formula & space group & system & method & remark & result & lab value \\
\hline
gray antimony (Sb) & - & under biaxial strain of -1% in the (11$\bar{2}$0) plane & HSE06 & - & computed band gap 0.00 eV & unstrained Sb (amorphous): band gap 0.1 eV \\
Mn$_{3}$Ge & I4/mmm & under biaxial strain of +1% in the (100) plane & EV93 & not the ground state & net magnetization 1.24 μB/atom & unstrained Mn3Ge (D0_22, I4/mmm): saturation moment per atom 0.23 μB (298 K, composition Mn3.4Ge) \\
TaAl$_{2}$F$_{8}$ & C2/m & - & rVV10 & doubtful: a missing or small moment may come from starting with too little spin, or none & computed band gap 0.00 eV & - \\
CaSb$_{2}$S$_{3}$O & Cm & lattice parameters set to CaIn$_{2}$S$_{3}$O values & DD-r2SCANH & - & computed minimum vertical band gap 1.587 eV & - \\
B2 NiMn & Pm$\bar{3}$m & - & LAK & - & atomic volume 13.3 Å3/atom & volume 13.23 Å³/atom (diffraction) \\
ordered Cd$_{0.625}$Hg$_{0.375}$S & P3m1 & under biaxial strain of -1% in the (0001) plane & r²SCAN & - & computed band gap 0.65 eV & - \\
ordered MgTe$_{0.5}$S$_{0.5}$ & Cm & - & r²SCAN & - & D$_{calc}$ 3.122 g/cm^3; average nearest-neighbor distance 2.543 Å; lattice parameter a 7.414 Å; unit-cell parameter b 12.86 Å; c lattice constant 7.380 Å; β angle of the conventional unit cell 109.1 deg & - \\
ordered AlAs$_{0.5}$Sb$_{0.5}$ & P3m1 & under biaxial strain of -3.6% in the (10$\bar{1}$0) plane, other dimensions fixed & WC & - & computed minimum vertical band gap 0.221 eV & - \\
La$_{3}$Ga$_{2}$ & I4/mmm & under biaxial strain of +3% in the (001) plane, other dimensions fixed & HSE06 & - & density of states within about 0.2 eV of the Fermi energy 0.975 states/eV per atom & - \\
antimonselite (Sb$_{2}$Se$_{3}$) & - & uniaxial [001] strain of -1% & r2SCAN+D3(BJ) & without LO-TO splitting & top zone-centre optical mode 231 cm-1 & unstrained Sb2Se3 (orthorhombic Pbnm, Pnma): highest zone-centre phonon 213.3 cm⁻¹ (single crystal, Raman spectroscopy) \\
CdBe$_{2}$S$_{2}$Se & Imm2 & - & PET-OMat-S (machine-learned potential) & - & atomic volume 18.5 Å3/atom & - \\
Ti$_{4}$PdHg & P4/mmm & lattice parameters set to Zr$_{4}$PdHg values & HSE06 & - & density of states within about 0.2 eV of the Fermi energy 0.645 states/eV per atom & - \\
TaTiRu$_{3}$ & Cmcm & - & MS-PBEl & - & atomic volume 15.0 Å3/atom & - \\
Ti$_{3}$WPd$_{2}$ & Cmmm & pressurized to 4.5 GPa & r2SCAN+SOC & - & density of states within about 0.2 eV of the Fermi energy 0.887 states/eV per atom & - \\
Al$_2$GaInSb$_4$ & Pmm2 & - & PBEsol & - & softest optical mode frequency at q = 0 (negative if unstable) 41.89 cm-1; directionally averaged lattice thermal conductivity κ$_{L}$ at room temperature 15.36 W/m·K; κ$_{l}$,avg (300 K, no isotope scattering) 15.49 W/m·K & - \\
Ta6RuCo & Pm-3 & - & r²SCAN & - & atomic volume 16.5 Å3/atom & - \\